Comparing methods with experiment: volume

### alpha-Ta2C (P-3m1)
| source | value | notes |
|---|---|---|
| measured | 13.77 Å³/atom | 293 K, diffraction |
| PBE0 | 13.73 Å³/atom | calculated |
| r2SCAN+SOC | 13.78 Å³/atom | calculated |
| r²SCAN | 13.8 Å³/atom | calculated |
| revTPSS | 13.64 Å³/atom | calculated |
| GGA-PBE | 13.98 Å³/atom | calculated |
| HSE | 13.74 Å³/atom | calculated |
| GGA-PBEsol | 13.63 Å³/atom | calculated |
| vdW-DF3-opt2 | 13.75 Å³/atom | calculated |

### KCu3S2 (C2/m)
| source | value | notes |
|---|---|---|
| measured | 18.23 Å³/atom | diffraction |
| r²SCAN | 17.76 Å³/atom | calculated |
| PBE0 | 18.33 Å³/atom | calculated |
| RPBE | 19.42 Å³/atom | calculated |
| HSE | 18.37 Å³/atom | calculated |
| GGA-PBEsol | 17.21 Å³/atom | calculated |
| GGA-PBE | 18.34 Å³/atom | calculated |
| DFT-LDA | 16.39 Å³/atom | calculated |
| vdW-DF3-opt2 | 17.58 Å³/atom | calculated |

### NaCuO (I4/mmm)
| source | value | notes |
|---|---|---|
| measured | 15.27 Å³/atom | diffraction |
| PET-OMAD-S (machine-learned potential) | 14.99 Å³/atom | calculated |
| LDA+U | 14.25 Å³/atom | calculated |
| HSE | 15.29 Å³/atom | calculated |
| GGA-PBE | 15.65 Å³/atom | calculated |
| PW91 | 15.69 Å³/atom | calculated |
| r²SCAN | 14.88 Å³/atom | calculated |
| DFT-LDA | 14.15 Å³/atom | calculated |
| GGA-PBEsol | 14.96 Å³/atom | calculated |

### BaV2(P2O7)2 (C2/c)
| source | value | notes |
|---|---|---|
| measured | 12.52 Å³/atom | diffraction |
| r2SCAN+U | 12.61 Å³/atom | calculated |

### C5H4N2O7U (P21/c)
| source | value | notes |
|---|---|---|
| measured | 10.89 Å³/atom | 173 K, diffraction |
| r2SCAN+rVV10 | 10.52 Å³/atom | calculated |

### KHg (P-1)
| source | value | notes |
|---|---|---|
| measured | 36.73 Å³/atom | diffraction |
| r²SCAN | 37.41 Å³/atom | calculated |
| MACE-MPA-0 (machine-learned potential) | 39.83 Å³/atom | calculated |
| GGA-PBEsol | 35.83 Å³/atom | calculated |

### CH10BN3 (I41/amd)
| source | value | notes |
|---|---|---|
| measured | 9.17 Å³/atom | 296 K, diffraction |
| r2SCAN+rVV10 | 8.41 Å³/atom | calculated |

### CaSO4 (P6422)
| source | value | notes |
|---|---|---|
| measured | 14.72 Å³/atom | diffraction |
| measured | 14.73 Å³/atom | diffraction |
| r²SCAN | 14.75 Å³/atom | calculated |
| GGA-PBE | 15.26 Å³/atom | calculated |